{"formula": "ZrFePd2", "sg": "I4/mmm", "xc": "DFT-PBEsol", "magnetic moment [μB per atom]": 0.6}
{"formula": "HfBr2I2", "sg": "Cmmm", "xc": "vdW-DF-cx", "calculated band gap [eV]": 1.0}
{"formula": "trigonal BaGe4O9", "sg": "P321", "case": "under biaxial strain of -1.6% in the (11-20) plane", "xc": "DFT-HSE06", "calculated band gap [eV]": 5.3}
{"formula": "Ga2Bi2Se5", "sg": "P-3m1", "xc": "optB88-vdW", "density of states within about 0.2 eV of the Fermi level [states/eV per atom]": 0.203}
{"formula": "monoclinic Pb3Se2Sn2Te3", "sg": "C2/m", "xc": "DFT-r2SCAN", "formation energy [eV per atom]": -0.5}
{"formula": "tetragonal As2CdLa2O2Zn", "sg": "P-4m2", "xc": "MACE-MPA-0 (machine-learned potential)", "elastic constant C44 [GPa]": 27.95, "Poisson's ratio (Hill average)": 0.312, "longitudinal speed of sound in a polycrystal [km/s]": 4.172, "transverse speed of sound in a polycrystal [km/s]": 2.179, "elastic Debye temperature [K]": 268.7}
{"formula": "monoclinic Hf2Ni2Zn3", "sg": "C2/m", "xc": "DFT-PBEsol", "formation energy [eV per atom]": -0.4}
{"formula": "tetragonal RuSe4Sr2", "sg": "I4/mmm", "xc": "DFT-PBEsol", "density of states within about 0.2 eV of the Fermi level [states/eV per atom]": 0.810}
{"formula": "HfSnS2Se2", "sg": "Cm", "xc": "rVV10", "volume [Å³ per atom]": 25}
{"formula": "monoclinic Al2Fe9Ga", "sg": "C2/m", "case": "Immm site ordering", "xc": "PBEsol+DMFT", "largest lasting moment of a d shell in the paramagnet [μB]": 2.223, "largest instantaneous moment of a d shell [μB]": 2.545}
{"formula": "tetragonal AuCuPd6", "sg": "P4/mmm", "case": "-2.4% strain applied along the [001] axis", "xc": "r2SCAN+SOC", "remark": "doubtful", "density of states within about 0.2 eV of the Fermi level [states/eV per atom]": 1.016}
{"formula": "Na2CO3", "sg": "P63/mmc", "case": "-0.5% biaxial strain in the (0001) plane", "xc": "DFT-HSE06", "strain normal to the (0001) plane [%]": 0.523}
{"formula": "monoclinic AuCoNa2O4", "sg": "Pm", "case": "under an applied pressure of 8 GPa", "xc": "DFT-PBEsol", "volume [Å³ per atom]": 12}
{"formula": "tetragonal Co3Fe2Mn5", "sg": "P4/mmm", "case": "under biaxial strain of +1% in the (100) plane", "xc": "DFT-PBEsol", "remark": "doubtful: the average over energy may be far from the value at the Fermi level itself, and can even change the other way", "density of states within about 0.2 eV of the Fermi level [states/eV per atom]": 0.971}
{"formula": "rhombohedral MgTe7Zn6", "sg": "R3m", "xc": "DFT-r2SCAN", "volume [Å³ per atom]": 29}
{"formula": "orthorhombic B2Cr2Pt", "sg": "Immm", "xc": "DFT-r2SCAN", "remark": "not the ground state; doubtful", "density [g/cm³]": 10.59, "mean distance to the nearest neighbour [Å]": 1.986, "lattice constant a [Å]": 3.138, "lattice constant b [Å]": 4.655, "lattice constant c [Å]": 6.887, "mean distance from the Pt site to its 4 nearest neighbours [Å]": 2.159}
{"formula": "monoclinic Cl4Ge", "sg": "C2/c", "xc": "rev-vdW-DF2", "volume [Å³ per atom]": 29, "lab value": "Cl4Ge (P21/c): volume = 29.76 Å³/atom (193 K, diffraction)"}
{"formula": "monoclinic F6NO2P", "sg": "C2/m", "case": "ε_biax = +2% in the (001) plane, all other strains zero", "xc": "r2SCAN+D3(BJ)", "calculated band gap [eV]": 3.9}
{"formula": "Sn3SiS4Se4", "sg": "P2/m", "xc": "HSE06+D3", "calculated band gap [eV]": 1.4}
{"formula": "hexagonal Ga2InLa6", "sg": "P-62m", "xc": "vdW-DF3-opt1", "remark": "doubtful: it includes the strain energy of another functional's geometry", "formation energy [eV per atom]": -0.4}
{"formula": "InSnBi", "sg": "Pnma", "case": "+1.5% biaxial strain in the (010) plane", "xc": "AM05", "density of states within about 0.4 eV of the Fermi level [states/eV per atom]": 0.553}
{"formula": "trigonal AlBN2", "sg": "P3m1", "xc": "DFT-HSE06", "calculated smallest direct gap [eV]": 6.503, "hole mass (harmonic mean over directions) [m_e]": 0.773}
{"formula": "orthorhombic Al3Fe3Mn2", "sg": "Pmmm", "xc": "PBEsol+DMFT", "largest lasting moment of a d shell in the paramagnet [μB]": 2.657, "largest instantaneous moment of a d shell [μB]": 3.041}
{"formula": "trigonal MnS2Se4Ta2", "sg": "P3m1", "case": "magnetic moments reversed on every other (0001) plane", "xc": "r2SCAN+rVV10", "magnetic moment [μB per atom]": 0.0}
{"formula": "orthorhombic NiOPSi", "sg": "Pmc2_1", "xc": "DFT-r2SCAN", "volume [Å³ per atom]": 14}
{"formula": "cubic CoCuRhTa", "sg": "F-43m", "xc": "DFT (LDA)", "volume [Å³ per atom]": 13}
{"formula": "orthorhombic AgAl5Ni2", "sg": "Imm2", "xc": "DFT-PBEsol", "formation energy [eV per atom]": -0.2}
{"formula": "rhombohedral CaNi4O8", "sg": "R-3m", "xc": "DFT-r2SCAN", "largest spin moment on one atom [μB]": 1.647}
{"formula": "monoclinic CrMg2N4Ta", "sg": "P2/m", "case": "+1.5% strain applied along the [100] axis", "xc": "revM11", "calculated band gap [eV]": 6.5}
{"formula": "Fe2PtAl3", "sg": "P4/mmm", "case": "+2% uniaxial strain along [100]", "xc": "DFT (LDA)", "calculated band gap [eV]": 0.0}
{"formula": "tetragonal Hf5WZn2", "sg": "I4/mmm", "xc": "DFT-HSE06", "formation energy [eV per atom]": 0.0}
{"formula": "tetragonal Ca3PbSe4", "sg": "P4/mmm", "xc": "GLLB-SC", "hole mass (harmonic mean over directions) [m_e]": 0.205}